Compound  Symmetry  Case  Method  Remark  Result  lab value
W₂SnGeO₈  #35  -  PBEsol  -  cell volume per atom 12.7 Å^3/atom  -
Y5Si3H  P63/mcm  -  PBE  -  density of states within about 0.4 eV of the Fermi energy 0.548 states/eV per atom  -
Se  #12  -  PBEsol+D3(BJ)  doubtful  density of states within about 0.2 eV of the Fermi energy 0.157 states/eV per atom  -
VOBrI  -  isolated sheet  HSE06  -  highest spin magnetic moment among all atomic sites 1.163 μB  -
InY₂AlN₄  #115  -  r2SCAN  -  cell volume per atom 14.9 Å^3/atom  -
Ga₄PAs₂Sb  #160  -  SevenNet-l3i5 (machine-learned potential)  -  GH 28.81 GPa; VRH-averaged elastic modulus E 74.59 GPa; elastic stiffness constant C11 103.7 GPa; elastic stiffness constant C12 43.15 GPa; elastic stiffness constant C13 36.56 GPa; elastic stiffness constant C33 104.5 GPa  -
wolframite NiWO₄  -  magnetic moments reversed on every other (001) plane  PBEsol  -  cell volume per atom 10.4 Å^3/atom  NiWO4 (P2/c): volume = 10.65 Å³/atom (diffraction)
BiCl3  -  sheet  PBE+D3  -  EA 4.48 eV  -